{"compound": "potassium lanthanum tin oxide (KLaSn2O6)", "space_group": "Fm-3m, cubic", "method": "MACE-MPA-0 (machine-learned potential)", "longitudinal speed of sound in a polycrystal [km/s]": 6.466, "transverse speed of sound in a polycrystal [km/s]": 3.729, "elastic Debye temperature [K]": 515.0}
{"compound": "Cu-Ni compound Cu7Ni", "space_group": "Fm-3m, cubic", "method": "GFN1-xTB (tight binding)", "longitudinal speed of sound in a polycrystal [km/s]": 3.597, "transverse speed of sound in a polycrystal [km/s]": 1.551, "elastic Debye temperature [K]": 218.5}
{"compound": "AlB3N2P2", "space_group": "Cm", "method": "GFN1-xTB (tight binding)", "longitudinal speed of sound in a polycrystal [km/s]": 9.884, "transverse speed of sound in a polycrystal [km/s]": 5.645, "elastic Debye temperature [K]": 853.2}
{"compound": "CsCl-type NiMn", "method": "SevenNet-l3i5 (machine-learned potential)", "longitudinal speed of sound in a polycrystal [km/s]": 5.768, "transverse speed of sound in a polycrystal [km/s]": 2.902, "elastic Debye temperature [K]": 418.4, "observed": "NiMn (L1_0, P4/mmm): Debye temperature = 422 K (calorimetric, low-temperature specific heat)"}
{"compound": "SnS2O6", "space_group": "Pa-3", "method": "MACE-MPA-0 (machine-learned potential)", "longitudinal speed of sound in a polycrystal [km/s]": 5.316, "transverse speed of sound in a polycrystal [km/s]": 2.803, "elastic Debye temperature [K]": 373.8}
{"compound": "CuCo3", "space_group": "P4/mmm", "method": "PBEsol", "longitudinal speed of sound in a polycrystal [km/s]": 5.993, "transverse speed of sound in a polycrystal [km/s]": 3.103, "elastic Debye temperature [K]": 470.4}
{"compound": "MgAgAs-type LuAuSn", "method": "r²SCAN", "longitudinal speed of sound in a polycrystal [km/s]": 3.776, "transverse speed of sound in a polycrystal [km/s]": 2.076, "elastic Debye temperature [K]": 238.7}
{"compound": "titanium nitride (TiN)", "space_group": "Fm-3m, cubic", "system": "same cell size and shape as TiC", "method": "MACE-MPA-0 (machine-learned potential)", "longitudinal speed of sound in a polycrystal [km/s]": 8.732, "transverse speed of sound in a polycrystal [km/s]": 5.214, "elastic Debye temperature [K]": 793.1, "observed": "unstrained TiN (B1, Fm-3m): Debye temperature = 636 K (calorimetric, computed per mole of metal atoms only, low-temperature specific heat); unstrained TiN (Fm-3m): longitudinal speed of sound = 9.4 km/s (Brillouin scattering), transverse speed of sound = 5.72 km/s (Brillouin scattering)"}
{"compound": "LiPb2O6I", "space_group": "Fm-3m, cubic", "method": "MACE-MPA-0 (machine-learned potential)", "longitudinal speed of sound in a polycrystal [km/s]": 3.782, "transverse speed of sound in a polycrystal [km/s]": 1.667, "elastic Debye temperature [K]": 236.6}
{"compound": "cubic perovskite CsSrF3", "method": "PET-MAD-S 1.6 (machine-learned potential)", "longitudinal speed of sound in a polycrystal [km/s]": 4.138, "transverse speed of sound in a polycrystal [km/s]": 2.267, "elastic Debye temperature [K]": 270.2}
{"compound": "GeSi11", "space_group": "Cm, monoclinic", "method": "GFN1-xTB (tight binding)", "longitudinal speed of sound in a polycrystal [km/s]": 7.777, "transverse speed of sound in a polycrystal [km/s]": 4.379, "elastic Debye temperature [K]": 516.3}
{"compound": "K-In-Ga compound KIn2Ga", "space_group": "F-43m, cubic", "method": "PBEsol", "longitudinal speed of sound in a polycrystal [km/s]": 2.473, "transverse speed of sound in a polycrystal [km/s]": 0.674, "elastic Debye temperature [K]": 77.57}
{"compound": "α-MnS", "space_group": "Fm-3m, cubic", "method": "LDA", "remark": "not the ground state; doubtful", "longitudinal speed of sound in a polycrystal [km/s]": 5.494, "transverse speed of sound in a polycrystal [km/s]": 3.379, "elastic Debye temperature [K]": 464.5, "observed": "Debye temperature = 420 K (NaCl type, from elastic constants)"}
{"compound": "cesium rubidium hafnium chloride (CsRbHfCl6)", "space_group": "F-43m, cubic", "method": "SevenNet-l3i5 (machine-learned potential)", "longitudinal speed of sound in a polycrystal [km/s]": 2.088, "transverse speed of sound in a polycrystal [km/s]": 1.063, "elastic Debye temperature [K]": 110.4}
{"compound": "fcc Ti", "method": "GFN1-xTB (tight binding)", "longitudinal speed of sound in a polycrystal [km/s]": 7.332, "transverse speed of sound in a polycrystal [km/s]": 3.745, "elastic Debye temperature [K]": 473.4, "observed": "Ti (P63/mmc): longitudinal speed of sound = 6000 m/s (293 K), Debye temperature = 425 K (calorimetric, low-temperature specific heat); Ti (phase not stated): transverse speed of sound = 3125 m/s (polycrystal, 293 K, isotropic, unbounded solid)"}
{"compound": "TiMoCoNi", "space_group": "F-43m", "method": "PET-OMat-S (machine-learned potential)", "longitudinal speed of sound in a polycrystal [km/s]": 5.728, "transverse speed of sound in a polycrystal [km/s]": 2.774, "elastic Debye temperature [K]": 395.1}
{"compound": "rocksalt KCl", "method": "SevenNet-0 (machine-learned potential)", "longitudinal speed of sound in a polycrystal [km/s]": 3.395, "transverse speed of sound in a polycrystal [km/s]": 1.861, "elastic Debye temperature [K]": 193.9, "observed": "longitudinal speed of sound = 3.92 km/s (300 K, isotropic average from single-crystal constants), transverse speed of sound = 2.18 km/s (sylvite, isotropic polycrystal average), Debye temperature = 240 K (single crystal, from elastic constants, from sound velocities)"}
{"compound": "manganese telluride (MnTe2)", "space_group": "Pa-3, cubic", "system": "same cell size and shape as RuTe2", "method": "PET-OMat-S (machine-learned potential)", "longitudinal speed of sound in a polycrystal [km/s]": 3.998, "transverse speed of sound in a polycrystal [km/s]": 2.760, "elastic Debye temperature [K]": 317.1}
{"compound": "strontium gallium bismuth oxide (Sr2GaBiO6)", "space_group": "Fm-3m, cubic", "system": "same cell size and shape as Sr2GaTaO6", "method": "PET-OMat-S (machine-learned potential)", "longitudinal speed of sound in a polycrystal [km/s]": 6.457, "transverse speed of sound in a polycrystal [km/s]": 3.542, "elastic Debye temperature [K]": 503.7}
{"compound": "In4Bi3Sb", "space_group": "P-43m", "method": "LDA", "longitudinal speed of sound in a polycrystal [km/s]": 2.970, "transverse speed of sound in a polycrystal [km/s]": 1.493, "elastic Debye temperature [K]": 151.2}
{"compound": "zinc-blende SiGe", "space_group": "F-43m", "method": "PBEsol", "longitudinal speed of sound in a polycrystal [km/s]": 6.308, "transverse speed of sound in a polycrystal [km/s]": 3.771, "elastic Debye temperature [K]": 446.9}
{"compound": "Ba2ZnTeO6", "space_group": "Fm-3m", "method": "PBEsol", "longitudinal speed of sound in a polycrystal [km/s]": 5.512, "transverse speed of sound in a polycrystal [km/s]": 2.946, "elastic Debye temperature [K]": 411.5}
{"compound": "Mg2Si", "space_group": "Fm-3m", "method": "WC", "longitudinal speed of sound in a polycrystal [km/s]": 7.650, "transverse speed of sound in a polycrystal [km/s]": 4.795, "elastic Debye temperature [K]": 568.8, "observed": "Debye temperature = 450 K (300 K)"}
{"compound": "Mo-W compound MoW", "space_group": "Pm-3m, cubic", "system": "same cell size and shape as NbW", "method": "PET-OMat-S (machine-learned potential)", "longitudinal speed of sound in a polycrystal [km/s]": 5.095, "transverse speed of sound in a polycrystal [km/s]": 2.829, "elastic Debye temperature [K]": 363.9}
{"compound": "RuGe", "space_group": "Pm-3m", "method": "PBE", "longitudinal speed of sound in a polycrystal [km/s]": 5.461, "transverse speed of sound in a polycrystal [km/s]": 2.638, "elastic Debye temperature [K]": 366.5}
{"compound": "half-Heusler LaPtBi", "space_group": "F-43m", "method": "r²SCAN", "longitudinal speed of sound in a polycrystal [km/s]": 3.481, "transverse speed of sound in a polycrystal [km/s]": 1.795, "elastic Debye temperature [K]": 197.4}
{"compound": "L12 Ni3Pd", "space_group": "Pm-3m, cubic", "method": "PET-OMat-S (machine-learned potential)", "longitudinal speed of sound in a polycrystal [km/s]": 5.488, "transverse speed of sound in a polycrystal [km/s]": 2.860, "elastic Debye temperature [K]": 416.2}
{"compound": "rocksalt InN", "method": "GFN1-xTB (tight binding)", "longitudinal speed of sound in a polycrystal [km/s]": 5.438, "transverse speed of sound in a polycrystal [km/s]": 3.110, "elastic Debye temperature [K]": 423.2, "observed": "InN (wurtzite, P63mc): Debye temperature = 660 K (calorimetric, calorimetry)"}
{"compound": "NaMgF3", "space_group": "Pm-3m", "method": "SevenNet-l3i5 (machine-learned potential)", "longitudinal speed of sound in a polycrystal [km/s]": 6.597, "transverse speed of sound in a polycrystal [km/s]": 3.838, "elastic Debye temperature [K]": 548.3}
{"compound": "antifluorite Mg2Sn", "space_group": "Fm-3m, cubic", "method": "vdW-DF-cx", "longitudinal speed of sound in a polycrystal [km/s]": 4.833, "transverse speed of sound in a polycrystal [km/s]": 2.893, "elastic Debye temperature [K]": 321.0, "observed": "Debye temperature = 340 K (from elastic constants, from measured elastic constants)"}
{"compound": "strontium titanium oxide (SrTiO3)", "space_group": "Pm-3m, cubic", "system": "same cell size and shape as SrMnO3", "method": "PET-OMat-S (machine-learned potential)", "longitudinal speed of sound in a polycrystal [km/s]": 8.432, "transverse speed of sound in a polycrystal [km/s]": 4.836, "elastic Debye temperature [K]": 705.3, "observed": "SrTiO3 (perovskite, Pm-3m): transverse speed of sound = 4.77 km/s (isotropic aggregate value); unstrained SrTiO3 (perovskite, cubic, Pm-3m): longitudinal speed of sound = 8.029 km/s (298 K, Hill average of single-crystal constants, ultrasonic pulse), Debye temperature = 689.6 K (298 K, from elastic constants, Hill average of single-crystal constants, ultrasonic pulse)"}
{"compound": "silver niobium sulfide (Ag3NbS4)", "space_group": "P-43m, cubic", "method": "PET-MAD-S 1.6 (machine-learned potential)", "longitudinal speed of sound in a polycrystal [km/s]": 3.200, "transverse speed of sound in a polycrystal [km/s]": 1.901, "elastic Debye temperature [K]": 205.9}